Computed values

When 6H-SiC in P6_3mc, #186 is calculated with r2SCAN meta-GGA, the average volume per atom is 10.3 Å³/atom. In the lab, SiC (P63mc) shows a volume of 10.36 Å³/atom (6-layer polytype, diffraction). We ran vdW-DF-cx on NiGe2 in Cmce and found that its average volume per atom is 15.1 Å³/atom. We ran DFT (PBEsol) on ordered Ti0.75Hf0.25 in P6_3/mmc, #194 and found that its average volume per atom is 18.0 Å³/atom. We ran DFT (PBE) on Ga2NP in P3m1 and found that its density of electronic states g(E) within roughly 0.2 eV on either side of the Fermi level is 0.083 states/eV per atom, its GH is 54.12 GPa, its polycrystalline Young's modulus (Hill) is 137.7 GPa, its elastic constant C11 is 164.5 GPa, its elastic constant C12 is 72.27 GPa and its elastic constant C13 is 50.74 GPa. We ran DFT-LDA on Au4NCl in I-4m2, #119 (remark: doubtful: it includes the strain energy of another functional's geometry) and found that its formation energy per atom is 0.52 eV atom⁻¹. When BaPSe3 in P2_1/c, #14 (uniaxially strained by +1.6% along [001], zero transverse strain) is calculated with HSE06@PBE, the theoretical band-gap energy is 3.08 eV. When ordered PbZr0.5Ti0.5O3 in I4mm, #107 is calculated with DFT (PBE), the lattice parameter a is 5.614 Å, the length of lattice vector c is 9.279 Å, the crystallographic density Dx is 7.375 g/cc and the mean nearest-neighbour distance is 2.032 Å. When B6O in R-3m, #166 (under uniaxial strain of -1.5% in the [0001] direction) is calculated with MACE-MPA-0 (machine-learned potential), the strain energy Es is 2.260 meV per atom and the uniaxial normal stress (compression negative) is -6.639 GPa. When ordered SnGe0.5Si1.5N4 in Pm, #6 is calculated with SevenNet-l3i5 (machine-learned potential), the frequency of the lowest Γ-point optical mode (negative values denote imaginary frequencies) is 81.87 1/cm. We ran MACE-MPA-0 (machine-learned potential) on SiGe3 in P-6m2 (+1% uniaxial strain along [1-100]) and found that its average volume per atom is 22.8 Å³/atom. When NaKGeF6 in F-43m, #216 ((001) in-plane biaxial strain of -1.5%, no out-of-plane cell relaxation) is calculated with DFT (PBEsol), the theoretical band-gap energy is 6.05 eV. We ran EAM (force field) on D0a AlCu3 (-1% biaxial strain parallel to (001)) (remark: doubtful: it relaxed to a cell whose proportions differ from the given one's by over 8%) and found that its average volume per atom is 11.6 Å³/atom.